Calculated properties

| formula | space group | case | theory | result | measured |
|---|---|---|---|---|---|
| C15 YIr$_2$ | Fd$\bar{3}$m | neutral V$_{Y}$ center, 24-atom supercell | DFT (PBEsol) | density of states within about 0.4 eV of the Fermi level 0.786 states/eV per atom | - |
| CaIn2 | P63/mmc | (11-20) surface, 7.3 Å film | MACE-MPA-0 (machine-learned potential) | surface energy 0.66 J/m² | - |
| CdBiO2Cl | P21/m | sheet, 1 layer | MACE-MPA-0+D3(BJ) (machine-learned potential) | formation energy -1.24 eV per atom | - |
| γ-GaSe | R3m | sheet, 3 layers | PBE0@PBE | calculated smallest direct gap 2.584 eV | GaSe (R3m): band gap 3.5 eV (film, doped, 1 layer, 77 K, Scanning tunnelling spectroscopy) |
| Sc2S3 | C2/m | (010) surface, 10.9 Å film | vdW-DF-cx | calculated smallest direct gap 1.476 eV | bulk Sc2S3 (Fddd): band gap 2.78 eV |
| Ge6 Mn6 Nd1 | P6/mmm | - | DFT (PBE) | lattice constant a 5.194 Å; lattice constant c 8.192 Å; density 7.893 g/cm³; mean distance to the nearest neighbour 2.552 Å; mean distance from Ge to its 6 nearest neighbours 2.585 Å | - |
| ordered In$_{0.25}$Ga$_{0.75}$As | P$\bar{4}$3m | - | DFT (PBE) | lattice constant a 5.864 Å; density 5.135 g/cm³; mean distance to the nearest neighbour 2.525 Å; mean distance from Ga to its 4 nearest neighbours 2.510 Å | - |
| Ge2 Pt6 Si1 | P31m | - | DFT (LDA) | lattice constant a 6.587 Å; lattice constant c 3.523 Å | - |